We ran SevenNet-l3i5+D3(BJ) (machine-learned potential) on In2 O3 (Pnma) and found that its E<sub>form</sub> is -1.46 eV/atom. In experiments on In2 O3 (Ia-3), the formation enthalpy is -930.9 kJ/mol, or -1.93 eV/atom (298 K).
We ran RPBE on Ag1 Br4 Cu1 Rb1 (P4<sub>2</sub>/mmc) and found that its volume is 37.4 Å3/atom.
When an isolated sheet of ordered Sb<sub>2</sub>S<sub>1.5</sub>Se<sub>0.5</sub>Te is calculated with GGA-PBEsol (remark: without LO-TO splitting), the highest phonon wavenumber at q = 0 (without LO–TO splitting) is 254 cm-1.
When Ni1 S1 (Fm-3m) (uniaxially strained by +4.5% along [111], zero transverse strain) is calculated with GGA-PBE, the ⟨d<sub>NN</sub>⟩ is 2.405 Å, the distance from nickel to the closest atom in its first coordination shell is 2.405 Å and the distance from nickel to the furthest atom in its first coordination sphere is 2.405 Å.
When Sr2CaTi2O7 (I4mm) (+1.5% biaxial strain in the (100) plane) is calculated with PET-MAD-S 1.6 (machine-learned potential), the volume is 12.9 Å3/atom.
We ran GGA-PBEsol on an isolated sheet of ordered Mo<sub>0.25</sub>W<sub>0.75</sub>Se<sub>1.5</sub>Te<sub>0.5</sub> (uniaxial ΔL/L<sub>0</sub> = -1% along the in-plane direction orthogonal to a shortest lattice vector) and found that its calculated band gap E<sub>g</sub> is 1.35 eV.
When hcp Ag (P63/mmc) is calculated with GGA-PBE, the C13 is 62.70 GPa, the C33 is 156.5 GPa, the C44 is 25.88 GPa, the ν (Hill average) is 0.356, the aggregate compressional wave velocity V<sub>P</sub> is 3.620 km/s and the polycrystalline transverse sound velocity is 1.714 km/s. Experiment gives Ag (Fm-3m) a longitudinal speed of sound of 3700 m/s (298 K, approximate typical value) and a transverse speed of sound of 1.61 km/s (polycrystal, 295 K). Experiment gives Ag (fcc, Fm-3m) a Poisson's ratio of 0.38.
When ScGaO3 (R32) (on the lattice of InGaO3) is calculated with GGA-PBEsol (remark: doubtful), the hole effective mass (harmonic mean over directions) is 1.232 mₑ.
We ran PET-OMat-S (machine-learned potential) on Ir2 O8 Ru1 W1 (Cmmm) (-1% isotropic strain within the (010) plane) and found that its volume is 11.0 Å3/atom.
When B2 N3 Sb1 (C2/m) is calculated with DFT-LDA (remark: doubtful), the hole effective mass (harmonic mean over directions) is 1.044 mₑ.
We ran GGA-PBEsol on Co5 Mg3 O8 (Pm) (remark: not the ground state) and found that its volume is 11.1 Å3/atom.
We ran HSE06@PBE on a sheet of GeS (+0.75% uniaxial strain along a shortest lattice vector) and found that its E<sub>vac</sub> − E<sub>CBM</sub> is 3.07 eV.
We ran DFT-LDA on Cu1 Pt1 (P4mm) (uniaxially strained by -4.5% along [100], zero transverse strain) and found that its density of states within about 0.2 eV of the Fermi energy is 0.715 states/eV per atom and its tension-positive uniaxial stress is -21.91 GPa.
When Mn1 O6 Sr2 Ti1 (P4/mmm) (at p = 12 GPa) is calculated with GGA-PBEsol (remark: not the ground state), the ΔV/V<sub>0</sub> is -5.533 %.
When CdHgSe2 (P3m1) (-4.5% biaxial strain in the (11-20) plane) is calculated with Stillinger-Weber (force field), the softest optical mode frequency at q = 0 (negative if unstable) is 57.66 cm-1.
We ran GGA-PBEsol on SnGeSi2O8 (Pmmm) (+1.5% shear strain between [100] and [001]) and found that its calculated minimum direct band gap is 1.763 eV.